Simulation summary

Calculations on Mo [P63/mmc] (at 6 GPa) with DFT-r2SCAN yield a volume of 15.6 Å³/atom. Experiment gives Mo (Im-3m) at ambient pressure a volume of 15.59 Å³/atom (diffraction). With SevenNet-l3i5 (machine-learned potential), we obtain for Pt5InAs [#123] a volume of 16.9 Å³/atom. With DFT-PBE, we obtain for Ga4Al2P3Sb3 [#115] (ordered P-4m2 structure with 44% unlike-atom pairs) a volume of 25.1 Å³/atom. Calculations on SrSi6N8 [Imm2] with DFT-r2SCAN yield a volume of 11.7 Å³/atom. In experiments on SrSi6N8 (Imm2), the volume is 11.64 Å³/atom (diffraction). With PET-OMat-S (machine-learned potential), we obtain for C15 NbCo2 a volume of 12.6 Å³/atom. Measurements on it find a volume of 12.95 Å³/atom (diffraction). Calculations on Al6NP2As3 [#156] with DFT-PBEsol yield a volume of 19.8 Å³/atom. With MACE-MPA-0 (machine-learned potential), we obtain for ScBa2Cu3O7 [#47] a volume of 13.4 Å³/atom. With DFT-PBEsol, we obtain for Ce3TiO8 [#12] a volume of 12.1 Å³/atom. Calculations on Cu2SnS3 [Cc] (+0.8% biaxial strain in the (100) plane) with PBE+D3 yield a volume of 20.4 Å³/atom. Measurements on unstrained Cu2SnS3 (Cc) find a volume of 20.11 Å³/atom (diffraction). Calculations on B2 AlCo with DFT-PBE yield a volume of 11.7 Å³/atom. Calculations on EuScAl8 [#12] (uniaxially strained by -1.5% along [010]) with DFT (LDA) yield a volume of 18.9 Å³/atom. Calculations on CaIn2Se4 [I-4] with DFT-PBE yield a volume of 30.3 Å³/atom.